DFT results

| Crystal | Symmetry | System | Theory | Remark | Result | observed |
|---|---|---|---|---|---|---|
| C | Fd-3m, cubic | -0.8% biaxial strain parallel to (001) | PBE | - | calculated lowest direct band-gap energy E$_{dir}$ 5.556 eV | unstrained C (Fd-3m): smallest direct gap = 7.3 eV (ultraviolet reflectance with Kramers-Kronig analysis) |
| gallium aluminum phosphide (Ga$_3$AlP$_4$) | I-42m, tetragonal | - | PBEsol | - | cell volume per atom 20 A^3/atom | - |
| 3R-AlCuO$_2$ | - | (0001)-plane biaxial strain: -3%, cell clamped out of plane | PBEsol | - | energy difference ΔE with respect to the unstrained lattice 23.58 meV atom⁻¹; ⟨σ$_∥$⟩ (tension positive) -13.11 GPa | - |
| zinc-blende HgSe | F-43m, cubic | - | PBEsol | - | G$_H$ 14.20 GPa; aggregate Young's modulus Y (VRH) 39.01 GPa; C$_{11}$ 61.33 GPa; C$_{12}$ 46.63 GPa; C$_{44}$ 22.02 GPa; highest phonon frequency at q = 0 for the cell used in the calculation 166.2 cm⁻¹ | shear modulus = 14.8 GPa (isotropic average of measured elastic constants), C11 = 62.2 GPa (ultrasonic wave velocities), C12 = 44 GPa (300 K), C44 = 22.7 GPa (zinc blende, 292 K, ultrasound) |
| GaBNP | P3m1, trigonal | +1.2% biaxial strain parallel to (0001) | PBE | - | cell volume per atom 12 A^3/atom | - |
| Al2ScInN4 | P4mm | - | GW (G0W0@PBE) | - | calculated bandgap 1.9 eV | - |
| C15 CaIr2 | Fd-3m | - | PET-OMAD-S (machine-learned potential) | without LO-TO splitting | top zone-centre optical mode 229 cm⁻¹ | - |
| rock-salt SrSe | Fm-3m | -2.4% uniaxial strain along [110] | revPBE | - | reciprocal of the direction-averaged inverse hole effective mass 0.447 m_0; energy difference ΔE with respect to the unstrained lattice 3.542 meV atom⁻¹; stress along the uniaxial loading direction (positive for tension) -1.434 GPa | - |
| Nb$_2$Mo intermetallic | P-3m1, trigonal | - | r²SCAN | - | cell volume per atom 17 A^3/atom | - |
| copper silver iodide (Cu$_3$AgI$_4$) | P-43m, cubic | - | PBE | - | elastic Debye temperature θ$_D$ 152.9 K | - |
| Al$_2$BP$_3$ | I-4m2, tetragonal | -1% [100] uniaxial strain | r²SCAN | - | reciprocal of the direction-averaged inverse hole effective mass 0.345 m_0 | - |
| rhombohedral GaF$_3$ | - | - | PBEsol | - | bulk modulus B 40 GPa | bulk modulus = 28 GPa (powder, angle-dispersive X-ray diffraction up to 10 GPa) |